DFT-r2SCAN run on ceria (CeO2), uniaxially strained by +0.8% along [110] finished: cell volume per atom = 13.4 Å³/atom; vs measured: unstrained CeO2 (Fm-3m): volume = 13.19 Å³/atom (295 K, diffraction)
DFT-PBEsol run on MoNb2W3 (P4/mmm) (remark: without LO-TO splitting) finished: highest phonon wavenumber at q = 0 (without LO–TO splitting) = 259 cm-1
DFT-HSE06 run on Ti2NbAlC2 (P6_3mc) finished: density of electronic states g(E) within roughly 0.4 eV on either side of the Fermi level = 0.266 states/eV per atom
MACE-MPA-0+D3(BJ) (machine-learned potential) run on SiP (R3m) finished: relative energy vs. the R-3m polymorph = -12.88 meV atom⁻¹
DFT-r2SCAN run on ordered Mg0.25Zn0.75ZrBi (I4mm) finished: calculated density = 8.466 g/cc, average nearest-neighbor distance = 2.934 angstrom, cell parameter a = 6.216 angstrom, lattice parameter c = 14.43 angstrom, mean separation ⟨d⟩ between magnesium and its 9 closest neighbors = 3.089 angstrom, mean separation ⟨d⟩ between zinc and its 9 closest neighbors = 3.032 angstrom
DFT-HSE06 run on InGa4P4Sb (R3m) finished: calculated minimum vertical band gap = 0.563 eV, directional harmonic mean hole mass ⟨1/m_h*⟩⁻¹ = 0.197 m_0
DFT-HSE06 run on Sc3CoAl3SiGe (P-6) finished: longitudinal wave speed c_L in a polycrystal = 7.494 km/s, transverse acoustic velocity v_T in polycrystalline form = 4.677 km/s, Debye temperature derived from elastic moduli = 602.1 K
rev-vdW-DF2 run on ordered Mg0.4Cd0.6S0.2Te0.8 (R3m) finished: electron effective mass m* = 0.08 m_0
DFT-HSE06 run on NbFeSb (F-43m), -2% biaxial strain in the (001) plane finished: calculated minimum vertical band gap = 2.076 eV
DFT-r2SCAN run on Pt5SiAs (P4/mmm) (remark: doubtful: the cell is unstable against strain in DFT) finished: second-order elastic constant C11 = 194.1 GPa, second-order elastic constant C12 = 279.4 GPa, second-order elastic constant C13 = 177.2 GPa, second-order elastic constant C33 = 261.4 GPa, second-order elastic constant C44 = 13.43 GPa
HISS run on NbTi5C6 (P-3m1), [0001] axis strained by +3%, remaining dimensions unchanged finished: density of electronic states g(E) within roughly 0.4 eV on either side of the Fermi level = 0.142 states/eV per atom, strain energy = 16.79 meV atom⁻¹, longitudinal stress in uniaxial tension (+) or compression (−) = 17.41 GPa
WC run on Rh2MnAl (P4/mmm) finished: calculated bandgap energy = 0.00 eV
HSE12s run on LiNbO3-type ZnGeO3 (R3c), +3.6% shear, axes [1-100] and [11-20] finished: calculated minimum vertical band gap = 4.121 eV
B3PW91 run on BeSe (P-3m1) finished: calculated bandgap energy = 4.26 eV; vs measured: BeSe (F-43m): band gap = 4.2 eV
N12 run on Ga2AlNP2 (Imm2) finished: lowest zone-center optical phonon frequency (negative if imaginary) = 113.5 cm-1
DFT-r2SCAN run on Li2BaSnO4 (I-42m), constrained to the Li2BaGeO4 lattice finished: lowest zone-center optical phonon frequency (negative if imaginary) = 136.4 cm-1, average ε_∞ = 3.539, zero-frequency electronic refractive index (directional average) = 1.881, optical birefringence (extraordinary minus ordinary) = 0.048